First-principles data

compound & space group & system & theory & remark & result & measured \\
\hline
B11 TiAg & P4/nmm & - & PBE & - & density of states within about 0.4 eV of the Fermi level 0.589 states/eV per atom & - \\
shandite-type Rh₃Sn₂S₂ & - & Fe incorporated on the Rh sublattice (FeRh), 8.33% Fe & PBEsol & doubtful & density of states within about 0.4 eV of the Fermi level 0.449 states/eV per atom & - \\
orthorhombic Ag₅CdSn₂ & Pmm2 & - & BLYP & - & density of states within about 0.4 eV of the Fermi level 0.266 states/eV per atom & - \\
tetragonal ZrTiN₂ & P4/mmm & (110) slab, 6.7 Å film & r²SCAN & - & work function 2.34 eV & - \\
monoclinic HfZrNbN₃ & P2₁/m & (100) slab, 11.2 Å film & PBE & - & surface energy 2.37 J/m² & - \\
Co4Pd3 & C2/m & - & PBEsol & - & calculated band gap 0.00 eV & - \\
trigonal HfTaNbC₃ & P3m1 & Ti incorporated on the Nb sublattice (TiNb), 1 in 4 & PBE & - & substitution energy -0.63 eV & - \\
rhombohedral PbSnI₆ & R3 & 2D form, 2 layers & r²SCAN+rVV10 & - & calculated smallest direct gap 1.002 eV & - \\
tetragonal Y₃InP₂N₂ & P4/mmm & - & SevenNet-0 (machine-learned potential) & - & volume 19.2 Å³ per atom & - \\
LiInO2 & I41/amd & Ti substituting for In, 25% Ti & PBEsol & doubtful: the moment doesn't fit the electron count, so bands are partly filled on this k-mesh & net spin moment of the cell 0.664 μB; largest spin moment on one atom 0.402 μB & - \\
rhombohedral ZrRuN₂ & R3̄m & (112̄0) slab, 8.3 Å film & PBEsol & - & work function 4.14 eV & - \\
NiCuZn2 & Pmmm & under -2.4% of biaxial strain in the (010) plane ({001} on the underlying tetragonal axes) & PBE & - & density of states within about 0.4 eV of the Fermi level 0.389 states/eV per atom & - \\
trigonal CdHgTe₂ & P3m1 & (112̄0) slab, 4.6 Å film & PBE & - & electron affinity 3.07 eV & - \\
rhombohedral SrHfSb₂ & R3̄m & Se incorporated on the Sb sublattice (SeSb), 1 in 14 & PBEsol & - & density of states within about 0.4 eV of the Fermi level 0.284 states/eV per atom & - \\
rhombohedral InAlS₃ & R3̄ & Sn incorporated on the Al sublattice (SnAl), 1 in 6 & PBE+D3(BJ) & doubtful & net spin moment of the cell 0.445 μB; largest spin moment on one atom 0.075 μB & - \\
tetragonal In₂PAs & I4̄2d & (110) slab, 4.2 Å film & PBEsol & - & ionization potential 5.24 eV & - \\
rhombohedral SnGeSTe & R3m & - & revTPSS & doubtful: it includes the strain energy of another functional's geometry & energy of formation -0.26 eV per atom & - \\
trigonal Ga₂PAs & P3m1 & - & PBEsol0 & - & calculated band gap 2.20 eV & Ga2PAs (alloy, F-43m): band gap 2.0 eV (300 K) \\
rhombohedral CdHgPCl & R3m & 2D form, 2 layers & LDA & - & calculated band gap 0.00 eV & - \\
hexagonal close-packed osmium & - & (101̄0) slab, 9.4 Å film & r²SCAN & - & calculated band gap 0.00 eV & bulk Os (P63/mmc): band gap 0 eV (a metal, no gap) \\
cubic lithium oxychloride & Pm3̄m & neutral O vacancy (VO), 40-atom cell & LDA (VWN) & - & calculated widest gap near the Fermi level 2.869 eV; calculated gap between filled and empty levels 1.462 eV & - \\
Li4NCl & R-3m & (11-20) surface, 3.6 Å film & HSE06@PBE & - & ionization potential 3.65 eV & - \\
monoclinic Hf₃ZrO₈ & P2₁ & - & LDA & doubtful: it includes the strain energy of another functional's geometry & energy of formation -3.94 eV per atom & - \\
trigonal HfSiC₂ & P3m1 & (112̄0) slab, 6.7 Å film & PBEsol & - & calculated smallest direct gap 1.243 eV & - \\
rhombohedral CdHgSTe & R3m & Cu incorporated on the Cd sublattice (CuCd), 1 in 7 & PBEsol & - & lattice constant a 4.307 Å; lattice constant c 21.46 Å; mean distance from the doped site to its 4 nearest neighbours 2.450 Å; change in volume per atom -2.702 % & - \\
tetragonal scandium orthophosphate & I4̄ & (100) slab, 5.7 Å film & r²SCAN & - & electron affinity 2.66 eV & - \\
monoclinic In₄GaAlP₆ & Pm & neutral H interstitial (Hᵢ), 24-atom cell, from the pure elements & PET-OMat-S (machine-learned potential) & - & defect formation energy 1.08 eV & - \\
tetragonal Rb₄HCl₃ & P4/mmm & - & PBEsol & - & lattice constant a 4.573 Å; lattice constant c 12.84 Å & - \\
orthorhombic CoMgZn₃O₅ & Imm2 & - & MACE-MPA-0 (machine-learned potential) & - & bulk modulus 161 GPa & - \\
tetragonal strontium selenide & I4/mmm & La incorporated on the Sr sublattice (LaSr), under +3% of biaxial strain in the (001) plane, 1 in 16 & HSE06 & - & calculated widest gap near the Fermi level 2.921 eV; calculated gap between filled and empty levels 0.000 eV & undoped SrSe (NaCl type, Fm-3m): band gap 3.81 eV (single crystal, 2 K, indirect, X conduction band to Γ valence band) \\
cubic scandium mononitride & - & - & r²SCAN & - & shear modulus (Hill average) 167.4 GPa; Young's modulus (Hill average) 397.5 GPa; elastic constant C11 415.9 GPa; elastic constant C12 109.6 GPa; elastic constant C44 177.6 GPa; Poisson's ratio (Hill average) 0.187 & - \\
monoclinic InGa₂Al₃N₆ & Pm & Se incorporated on the N sublattice (SeN) (next to 1 Al, 1 Ga and 2 In), 1 in 12 & LDA & - & calculated widest gap near the Fermi level 0.757 eV; calculated gap between filled and empty levels 0.000 eV & - \\